We ran HSE06+D3 on Mg₄Te₃Se in P4̄m2, tetragonal and found that its computed least direct gap is 3.16 eV, its computed band gap with spin-orbit coupling is 2.88 eV, its density is 3.85 g/cm³ and its energy above competing phases is 85 meV/atom.

We ran hybrid DFT (HSE06) on BaMn₂O₄ in P2₁/m, monoclinic and found that its computed least direct gap is 3.12 eV.

When Ca₇SnN₆ in Ibam, orthorhombic is calculated with hybrid DFT (HSE06), the computed least direct gap is 2.20 eV.

When Ca3GaN3 in P21/c is calculated with hybrid DFT (HSE06), the computed least direct gap is 3.38 eV.

When Ag₅I₄Cl in R3m, rhombohedral is calculated with hybrid DFT (HSE06), the computed least direct gap is 2.21 eV and the computed band gap with spin-orbit coupling is 1.94 eV.

When In₁₀Si₂O₁₉ in Pm, monoclinic is calculated with hybrid DFT (HSE06), the computed least direct gap is 3.12 eV.

We ran hybrid DFT (HSE06) on LuZnGaO4 in R3m and found that its computed least direct gap is 4.10 eV.

When Ba₂Sr(BO₃)₂ in C2/m, monoclinic is calculated with hybrid DFT (HSE06), the computed least direct gap is 5.33 eV.

Experimentally, CdGa2Se4 (I-4) has a smallest direct gap of 2.32 eV (thiogallate, 300 K, allowed transition, optical). When defect chalcopyrite CdGa₂Se₄ is calculated with DFT (r2SCAN), the computed least direct gap is 1.93 eV.

We ran hybrid DFT (HSE06) on Sr5Ga6O14 in P21/c and found that its computed least direct gap is 4.81 eV.

When alumotantite (AlTaO₄) is calculated with hybrid DFT (HSE06), the computed least direct gap is 5.03 eV and the computed band gap with spin-orbit coupling is 4.97 eV.

When BaNi4O8 in R-3m is calculated with r2SCAN+U, the computed least direct gap is 0.48 eV.

In experiments on HoVO4 (I41/amd), the band gap is 3.79 eV (optical absorption). When zircon-type HoVO₄ is calculated with hybrid DFT (HSE06) (remark: 4f levels left out), the computed least direct gap is 4.48 eV and the computed band gap with spin-orbit coupling is 4.48 eV.

When Pb(SO₃)₂ in Pa3̄, cubic (non-spin-polarized) is calculated with hybrid DFT (HSE06), the computed least direct gap is 2.59 eV and the density is 4.40 g/cm³.

When CaAg₂Te₂ in P3̄m1, trigonal is calculated with hybrid DFT (HSE06), the computed least direct gap is 1.83 eV and the computed band gap with spin-orbit coupling is 1.55 eV.

When In₃AlAs₄ in I4̄2m, tetragonal is calculated with hybrid DFT (HSE06), the computed least direct gap is 1.02 eV.